Computed values

| formula | symmetry | system | theory | remark | formation energy [eV per atom] | measured |
|---|---|---|---|---|---|---|
| AgPd2AuIn2 | P3m1 | - | DFT-LDA | doubtful: it includes the strain energy of another functional's geometry | -0.31 | - |
| Mn$_2$FePd intermetallic | P4/mmm | - | DFT (PBE) | doubtful: it includes the strain energy of another functional's geometry | 0.03 | - |
| HfZrSi2O8 | P422 | - | DFT (PBE) | - | -3.03 | - |
| PtMoSe$_2$Te$_2$ | - | nanosheet | DFT (PBEsol) | - | -0.23 | - |
| calcium vanadium chromium oxide Ca$_4$VCr$_2$O$_{10}$ | Cm | - | PBE+U | - | -2.79 | - |
| chromium molybdenum nitride CrMoN$_2$ | R$\bar{3}$m | - | SevenNet-l3i5 (machine-learned potential) | not the ground state; doubtful: it relaxed to a cell whose proportions differ from the given one's by over 8% | -0.28 | - |
| titanium chromium nitride Ti$_3$CrN$_4$ | Pm$\bar{3}$m | - | DFT (PBEsol) | - | -1.62 | - |
| scandium aluminum oxide ScAlO$_3$ | I4/mcm | - | DFT (PBE) | - | -3.06 | - |
| tantalum vanadium oxide Ta$_3$VO$_{10}$ | Pm | - | DFT (PBEsol) | - | -2.72 | - |
| tantalum niobium sulfide Ta$_2$Nb$_4$S$_{15}$ | Cm | - | DFT (r2SCAN) | - | -0.86 | - |
| Co2Ir2GeSi3 | Pm | - | DFT (PBE) | doubtful: it includes the strain energy of another functional's geometry | -0.50 | - |
| PdCoB2 | P21/m | - | PET-OMat-S (machine-learned potential) | - | -0.11 | - |
| titanium molybdenum tin sulfide TiMo$_2$SnS$_8$ | C2/m | - | DFT (r2SCAN) | doubtful: it includes the strain energy of another functional's geometry | -0.78 | - |
| Ru$_2$IrNi intermetallic | P$\bar{6}$m2 | - | r2SCAN+rVV10 | - | 0.10 | - |
| RuCoSi4 | R-3m | - | DFT (PBEsol) | - | -0.45 | - |
| NaLaZr2O6 | Fm-3m | - | DFT (r2SCAN) | doubtful: it includes the strain energy of another functional's geometry | -3.39 | - |
| silver lead fluoride AgPbF$_6$ | P$\bar{1}$ | - | PET-MAD-S 1.6 (machine-learned potential) | - | -1.77 | - |
| mercury manganese fluoride HgMnF$_4$ | P$\bar{4}$3m | - | revPBE | doubtful: it includes the strain energy of another functional's geometry | -1.89 | - |
| rock-salt GaP | Fm-3m | - | DFT (r2SCAN) | - | -0.04 | GaP (F-43m): formation enthalpy = -24 kcal/mol (298 K) |
| CaSrPI | Pmm2 | - | r2SCAN+D3(BJ)-ATM | doubtful: it includes the strain energy of another functional's geometry | -1.38 | - |
| ordered Si$_{0.125}$Ge$_{0.875}$ | Pmm2 | - | DFT-LDA | - | 0.01 | - |
| YInAs$_4$Al$_2$N$_8$ | Cm | - | PET-MAD-S 1.6 (machine-learned potential) | - | -0.23 | - |
| AsVSe$_4$ | P$\bar{6}$m2 | - | MACE-MPA-0 (machine-learned potential) | doubtful: it includes the strain energy of another functional's geometry | -0.21 | - |
| Cd$_6$SeS$_2$Te$_3$ | P31m | - | PET-OMat-S (machine-learned potential) | - | -0.52 | - |
| tantalum rhenium sulfide TaReS$_4$ | P$\bar{6}$m2 | - | PBE+D3(BJ) | - | -0.79 | - |
| Sn$_2$Si$_4$CGe$_5$ | P1 | - | DFT (PBE) | doubtful: it relaxed to a cell whose proportions differ from the given one's by over 8% | 0.18 | - |
| calcium zirconium lead oxide Ca$_2$ZrPbO$_6$ | P4/mmm | - | MACE-MPA-0 (machine-learned potential) | - | -2.41 | - |
| ordered WSe$_{0.25}$Te$_{1.75}$ | Pm | - | DFT-LDA | doubtful: it includes the strain energy of another functional's geometry | -0.09 | - |
| Cs$_4$AsF | R$\bar{3}$m | - | SevenNet-0 (machine-learned potential) | doubtful: it relaxed to a cell whose proportions differ from the given one's by over 8% | -0.85 | - |
| Sn2SiGeTe8 | Pmmm | - | DFT (r2SCAN) | - | 0.19 | - |
| β-MoSi$_2$ | P6$_2$22 | - | DFT-LDA | doubtful: it includes the strain energy of another functional's geometry | -0.55 | MoSi2 (I4/mmm): formation enthalpy = -132 kJ/mol, or -0.455 eV/atom (298 K, Knudsen effusion) |
| Ga$_3$In$_4$Sb$_6$As | R3m | - | DFT (PBE) | - | -0.15 | - |